First-principles data

| Formula | Symmetry | Case | Method | Remark | Result | experimental value |
|---|---|---|---|---|---|---|
| rhombohedral ordered SnS₁.₇₅Se₀.₂₅ | R3m | - | PET-MAD-S 1.6 (machine-learned potential) | - | lowest ω_opt(Γ) (< 0 if imaginary) 61.49 cm⁻¹ | - |
| rhombohedral ordered Mg₀.₂Cd₀.₂Zn₀.₆S | R3m | - | MACE-MPA-0+D3(BJ) (machine-learned potential) | - | GH 22.11 GPa; polycrystalline Young's modulus (Hill) 59.92 GPa; C11 107.2 GPa; C12 51.42 GPa; C13 44.84 GPa; C33 124.3 GPa | - |
| cubic TiS2 | Fd-3m | - | DFT (LDA) | - | mean atomic volume 17.8 Å³/atom | TiS2 (C2/m): volume = 39.12 Å³/atom (diffraction) |
| orthorhombic Ru₃Ni | Immm | with the lattice vectors of Ru₃Al | DFT (PBEsol) | - | density of states within about 0.2 eV of the Fermi energy 1.245 states/eV per atom; average vF 3.012 10⁵ m/s | - |
| hexagonal molybdenum ditelluride | - | - | rev-vdW-DF2 | - | mean atomic volume 25.4 Å³/atom | volume = 24.96 Å³/atom (diffraction) |
| rhombohedral Li₂BiNbO₆ | R3 | - | DFT (PBEsol) | - | ΔHf -1.91 eV/atom | - |
| hexagonal Ag₂Bi | P6/mmm | - | PET-OMAD-S (machine-learned potential) | - | mean atomic volume 21.3 Å³/atom | - |
| monoclinic MgCdZnO₃ | Cm | - | DFT (PBEsol) | doubtful | low-frequency dielectric constant 9.3 | - |